Simulation summary

At the GGA-PBEsol level, InBAsP (space group Pmn21) shows a G_Hill of 55.41 GPa and a VRH-averaged elastic modulus E of 137.9 GPa.
According to PET-OMAD-S (machine-learned potential), CuAgSe (space group P4/nmm) (uniaxial [110] strain of +1.5%, laterally clamped) has an E_strained − E_unstrained of 1.183 meV atom⁻¹ and a σ (uniaxial, tension positive) of 1.435 GPa.
At the RPBE level, rock-salt LaAs (remark: without LO-TO splitting) shows a maximum zone-center phonon frequency (no LO-TO splitting) of 114 cm^-1.
According to GGA-PBEsol, HgMg2O3 (space group Immm) (remark: doubtful: the gap is so narrow that the bands may be inverted) has a m_e* of 0.19 m_e.
At the RPBE level, Hf2Ta3NbC6 (space group Cm) (remark: doubtful: it includes the strain energy of another functional's geometry) shows an enthalpy of formation of -0.76 eV per atom.
At the HSE06@PBE level, aluminate sodalite Al6Cd4O12S (-3% strain applied along the [111] axis) shows a calculated min. direct gap of 4.260 eV.
At the PBE+D3(BJ) level, beta-MnO2 (remark: not the ground state) shows a maximum site-projected spin moment of 2.702 μ_B and an energy difference ΔE with respect to the Pnma phase of 1.29 meV atom⁻¹. Experimentally, it has an ordered moment of 2.34 μB (for Mn).
According to r²SCAN, ErBaPI2 (space group P-6m2) (at 6 GPa) has an average DOS within approximately ±0.2 eV of the Fermi level of 0.520 states/eV per atom, a spin polarization ratio near the Fermi energy of -75.28 % and a maximum site-projected spin moment of 2.843 μ_B.
At the GGA-PBE level, TiMgO3 (space group R3m) shows a mass per unit volume of 3.308 g/cm^3, an average nearest-neighbor distance ⟨d_NN⟩ of 1.875 Å, a unit-cell parameter a of 5.435 Å, a unit cell dimension c of 7.074 Å and a Mg-site bond length averaged over the 12 nearest neighbours of 2.724 Å. Measurements on TiMgO3 (geikielite, ilmenite type, R-3) find a density of 3.896 g/cm³ (299 K, X-ray diffraction).
According to MACE-MPA-0 (machine-learned potential), NiFeO2 (space group C2/m) ((100) in-plane biaxial strain of +1%) has a V/N of 10.3 A^3/atom.
At the GGA-PBE level, MoSnLi2O6 (space group R-3) ((0001) in-plane biaxial strain of -3%) shows a calculated min. direct gap of 2.854 eV.
At the GGA-PBEsol level, Ni4GeSi (space group P-6m2) shows an average DOS within approximately ±0.2 eV of the Fermi level of 0.578 states/eV per atom.
At the rigid-ion Morse (force field) level, brookite TiO2 (uniaxial [010] strain of +3%, laterally clamped) shows an E_strained − E_unstrained of 9.822 meV atom⁻¹ and a σ (uniaxial, tension positive) of 9.521 GPa.
According to PBEsol+D3(BJ), LiNaSe2 (space group P63/mmc) has a m_e* of 0.28 m_e.
According to PBE0, HfZr3O8 (space group I-42m) (-3.6% biaxial strain in the (001) plane, other dimensions held) has a calculated min. direct gap of 6.801 eV.
According to GGA-PBEsol, TaReSi (space group Ima2) (+1% biaxial strain in the (100) plane) has a calculated band gap of 0.00 eV. In experiments on unstrained TaReSi (Ima2), the band gap is 0 eV (a metal, no gap).